[DFT (PBE)] (100)-oriented cubic Ga1 La3 surface [Pm3̄m, #221] (remark: perhaps lowered by a distortion): surface energy = 0.8 J/m2
[r2SCAN+rVV10] tetragonal Ge3 La1 Ru1 [I4mm, #107]: theoretical band gap = 0.0 eV
[r2SCAN meta-GGA] orthorhombic Ca1 Cu4 Y2 [Immm, #71]: E_f = -0.2 eV/atom
[r2SCAN meta-GGA] BaNiSn3 [I4mm]: E_f = -0.5 eV/atom
[VASP (PBE)] homoepitaxial growth of Ag on Ag(100) at 210 K with a flux of 0.001 ML s⁻¹: terrace diffusion barrier = 0.447 eV, barrier for diffusion down a step = 0.585 eV, base-10 logarithm of the areal density of islands in cm⁻² = 12.62, uncovered fraction of the seed surface after depositing 1 ML = 31.6 %, fraction of atoms intermixed into the seed by exchange = 0.0 %
[r2SCAN meta-GGA] Cu2HgS2 [P-4m2]: volume = 19 Å³/atom
[DFT (PBE)] orthorhombic Cs2 Li5 Pt10 [Amm2, #38]: net spin moment = 0.0 μB per atom
[r2SCAN+rVV10] (110)-oriented K2NiF4-type barium orthoplumbate surface: surface energy = 0.9 J/m2
[HSE06 hybrid DFT] monoclinic Br2 Cl1 F1 Hg2 [Cm, #8]: theoretical minimum vertical gap between the valence and conduction bands = 3.08 eV
[r2SCAN meta-GGA] Ta₂AlC MAX phase: net spin moment = 0.0 μB per atom
[r2SCAN meta-GGA] scheelite-type silver pertechnetate, neutral Ag vacancy defect: change in net magnetic moment per vacancy = 0.96 Bohr magnetons
[r2SCAN meta-GGA] tetragonal Ca3 Ge1 O5 [P4/nmm, #129]: E_f = -2.9 eV/atom
[the study of a defect (r2SCAN+rVV10, against HSE06's band edges, with one trapped carrier's self-interaction removed)] TlCdCl3 [Pnma], Na on Cd's site: defect formation energy at mid-gap under the most favorable growth conditions = -0.48 eV
[DFT (PBE)] H₂N–Si(μ-O)Si(NH)–F dimer structure subjected to −1.7% strain: destabilization energy from strain and crowding = 0.76 eV per dimer, ionization energy = 4.58 eV
[HSE06 hybrid DFT] Na3AuPo2 [R-3c]: theoretical band gap = 1.9 eV
[DFT (PBE)] monoclinic CuSbS₂ (copper antimony disulfide) [C2/m, #12]: E_f = -0.2 eV/atom; vs experiment: CuSbS2 (Pnma): formation enthalpy -126.9 kJ/mol (powder, 298 K, EMF with a Cu+ solid electrolyte)
[DFT (PBE)] (110)-oriented tetragonal Be1 Cr1 surface [P4/mmm, #123], non-spin-polarized: E_vac − E_F = 4.1 eV
[r2SCAN+rVV10] Au3InBi [P-3m1]: mass density = 13.47 g/cm³, energy above the convex hull of competing phases = 53 meV per atom, cohesive energy per atom = 3.39 eV/atom, density of states at the Fermi energy = 0.36 per eV per atom
[r2SCAN meta-GGA] orthorhombic Pd1 Sc3 [Pnma, #62]: net spin moment = 0.0 μB per atom
[r2SCAN meta-GGA] tetragonal Ba1 N2 Ti1 [P4/nmm, #129]: theoretical minimum vertical gap between the valence and conduction bands = 1.20 eV
[r2SCAN+rVV10] (001)-oriented tetragonal B2 Cs1 Os2 surface [I4/mmm, #139], another termination: surface energy = 0.9 J/m2
[r2SCAN meta-GGA] (211)-oriented B2 YIn surface: surface energy = 1.0 J/m2
[r2SCAN meta-GGA] TaO(AsO4) [Pnma]: theoretical minimum vertical gap between the valence and conduction bands = 3.70 eV
[r2SCAN meta-GGA] (010)-oriented orthorhombic Cs1 H1 La1 Sn1 surface [Cmcm, #63]: surface energy = 0.1 J/m2
[VASP (PBEsol with hybrid band edges)] CuAlO2, doped with 10^16 cm⁻³ Mg, grown at 1100 °C with anion share 1 and copper share 0.5: common logarithm of the compensating charge per cubic centimetre = 18.17, chemical-potential supersaturation = -1.28 eV
[r2SCAN meta-GGA] (321)-oriented cubic Ge7 Ir3 surface [Im3̄m, #229]: E_vac − E_F = 4.6 eV
[r2SCAN meta-GGA] orthorhombic Ni2 P2 Th1 [Pnma, #62]: net spin moment = 0.0 μB per atom
[r2SCAN meta-GGA] monoclinic lanthanum disulfide: mass density = 4.81 g/cm³, energy above the convex hull of competing phases = -8 meV per atom, cohesive energy per atom = 5.43 eV/atom; vs experiment: LaS2 (cubic): density 4.83 g/cm³; LaS2 (phase not stated): cohesive energy 377.81 kcal/mol
[VASP (PBEsol with hybrid band edges)] 4H polytype of SiC containing 10^20.2 Al dopant atoms/cm³ after 2200 °C growth in a 10^−2.5 bar hydrogen ambient with anion share 1 followed by annealing at 1950 °C (remark: hydrogen from H2 or its compound with the anion, whichever gives it the lower chemical potential): log₁₀ of the free-hole density n_h in cm⁻³ = 17.84, common logarithm of the compensating charge per cubic centimetre = 17.87, log10 of the solubility limit in cm⁻³ = 20.36, chemical-potential supersaturation = -0.126 eV
[the learned potential PET-MAD (at r2SCAN's structures)] hexagonal Be1 Si1 Sr1 [P6₃/mmc, #194]: E_f (MLIP) = -0.351 eV/atom, energy in excess of the mixture or the other attempt from a machine-learned interatomic potential = 33 meV per atom, pressure predicted by a machine-learning interatomic potential for the DFT-relaxed cell = -0.4 GPa
[learned potential, on a structure that it relaxed and DFT didn't] ZrVAs [I4/mmm], (001) surface: OH adsorption energy from relaxation with a machine-learned potential = -1.40 eV, CO adsorption energy from relaxation with a machine-learned potential = -1.08 eV, difference in adsorption energies (OH minus CO) from geometry optimisation with a machine-learning potential = -0.31 eV
[RPBE] monolayer Pt skin over 1 ML of Ir on Pt(111): energy of the most favorable exchange with the second layer = 0.45 eV, dissolution potential = 1.39 V